Calculated properties

| Compound | Symmetry | Case | Theory | Result | measured |
|---|---|---|---|---|---|
| Ruddlesden–Popper Li2SrNb2O7 | Cmcm | -1.5% biaxial strain in the (001) plane | PET-OMat-S (machine-learned potential) | volume 12 Å³/atom | unstrained Li2SrNb2O7 (Cmcm): volume = 11.74 Å³/atom (diffraction) |
| TiNbSi4 | I4/mmm | on the lattice of ScNbSi4 | revTPSS | theoretical band gap 0.0 eV | - |